First-principles data

Zr2Si3C5 (space group P3m1)
functional: HSE06@PBE
calculated band gap: 1.7 eV

Mn-Co-Sn compound Mn₃Co₃Sn₂ (space group P-4m2), biaxial ε_∥ = -1.6%, (001) plane
functional: PBEsol
calculated band gap: 0.0 eV

wurtzite AlAs, using the GaAs cell parameters
functional: HSE06
calculated band gap: 2.4 eV
lab value: unstrained AlAs (F-43m): band gap = 2.16 eV (approximate)

cubic BaZrO3 (space group Pm-3m)
functional: HSEsol
calculated band gap: 4.7 eV
lab value: band gap = 4.74 eV (cubic perovskite, UV-visible transmittance)

Sc-In-Ga compound Sc₃In₂Ga₃ (space group P-6m2), +2% [0001] uniaxial strain
functional: PBEsol
calculated band gap: 0.0 eV

barium zirconium titanium oxide Ba₂ZrTiO₆ (space group P4/mmm)
functional: PBE0
calculated band gap: 4.5 eV
lab value: Ba2ZrTiO6 (alloy, Pm-3m): band gap = 3.3 eV (diffuse reflectance)

TiO2 (space group P42/nmc)
functional: HSE06
calculated band gap: 4.0 eV
lab value: TiO2 (phase not stated): band gap = 3.0 eV (298 K)

molybdenum selenide MoSe₂, nanosheet, biaxially strained in plane by +1%
functional: PW91
calculated band gap: 1.5 eV

Co-Au-Cu compound CoAu₂Cu (space group C2/m), biaxial ε_∥ = +2%, (100) plane
functional: LDA
calculated band gap: 0.0 eV

Ge₄Si₅Sn (space group R3m), under an applied pressure of 2 GPa
functional: r²SCAN
calculated band gap: 0.0 eV

niobium molybdenum nitride NbMoN₂ (space group P-3m1), +3% [0001] uniaxial strain
functional: PW91
calculated band gap: 0.0 eV

nevskite (BiSe) (space group P-3m1), biaxial ε_∥ = -0.5%, (0001) plane
functional: PBE+D3
calculated band gap: 0.0 eV